According to PBEsol, La$_2$TiFeO$_6$ [Fm-3m, #225] has a near-Fermi-level density of states (DOS, window half-width ≈ 0.2 eV) of 0.274 states/eV per atom, a spin polarization P close to the Fermi level of -99.85 % and a largest local magnetic moment (spin contribution) of 3.608 μB.
According to PW91, GaAlN$_2$ [Pm, #6] (remark: doubtful: it includes the strain energy of another functional's geometry) has an E − E(P2/m) of -2.95 meV per atom.
At the PBEsol level, HfVO$_4$ [Pmmn, #59] (at 8 GPa) shows a magnetic moment of 0.2 μ_B/atom.
At the r2SCAN level, AuSn$_2$Sb$_2$ [Aea2, #41] (+1% biaxial strain in the (001) plane) (remark: doubtful: it relaxed to a cell whose proportions differ from the given one's by over 8%) shows a mean atomic volume of 28 Å3/atom.
At the PBE+U level, VTeO$_3$F [P2$_1$/m, #11] shows a unit-cell edge length a of 4.085 Å, a lattice parameter b of 6.482 Å, a unit cell dimension c of 6.454 Å and a lattice parameter β (conventional cell) of 92.90 deg.
According to SevenNet-l3i5 (machine-learned potential), MnTe [P63/mmc] (-1% biaxial strain in the (0001) plane) (remark: doubtful: it relaxed to a cell whose proportions differ from the given one's by over 8%) has an energy relative to the unstrained structure of 1.305 meV per atom and a direction-averaged in-plane stress σ$_{ip}$ (positive for tension) of -0.902 GPa.
At the PBE level, CSi$_3$ [R-3m, #166] shows a near-Fermi-level density of states (DOS, window half-width ≈ 0.2 eV) of 0.204 states/eV per atom.
According to HSE06, a freestanding sheet of Y$_2$Te$_2$Se has a theoretical electronic band gap of 1.4 eV.
According to PBEsol, YAg$_3$Si$_2$ [P6/mmm, #191] has a near-Fermi-level density of states (DOS, window half-width ≈ 0.2 eV) of 0.403 states/eV per atom.
At the PBEsol level, W$_3$MoO$_{12}$ [Pmm2, #25] (+1.6% biaxial strain in the (001) plane) shows a maximum distance from W to its first-shell neighbors of 1.918 Å and a lattice strain Δd/d$_0$ of the (001) planes of -1.320 %.
At the optB88-vdW level, tungstenite (tungsten disulphide) [P6$_3$/mmc, #194] shows a hole effective mass (harmonic mean over directions) of 0.689 m_0, a Hill shear modulus of 39.85 GPa, a Hill Young's modulus E$_H$ of 98.01 GPa, a single-crystal elastic constant C11 of 239.8 GPa and a single-crystal elastic constant C12 of 57.08 GPa. As measured, WS2 (P63/mmc) has a Young's modulus of 302.4 GPa (monolayer). As measured, WS2 (single-layer 2H, P63/mmc) has a hole mass of 0.45 m_e (monolayer, doped, 85 K, ARPES).
According to MACE-MPA-0 (machine-learned potential), C15 dysprosium dialuminide (remark: not the ground state) has an E$_{form}$ of -0.5 eV atom⁻¹.
At the WC level, Pt$_4$VSi$_3$ [Pm, #6] (remark: doubtful: it relaxed to a cell whose proportions differ from the given one's by over 8%) shows a magnetic moment of 0.2 μ_B/atom.
According to PBE, Mg$_4$CdS$_5$ [R3m, #160] has an E$_{form}$ of -1.3 eV atom⁻¹.
According to HSE06, B$_2$NP [P3m1, #156] has a theoretical direct band gap of 1.824 eV.
According to PBE+U, Na$_4$Ti$_3$Cr$_2$O$_{12}$ [P1, #1] has a magnetic moment of 0.2 μ_B/atom.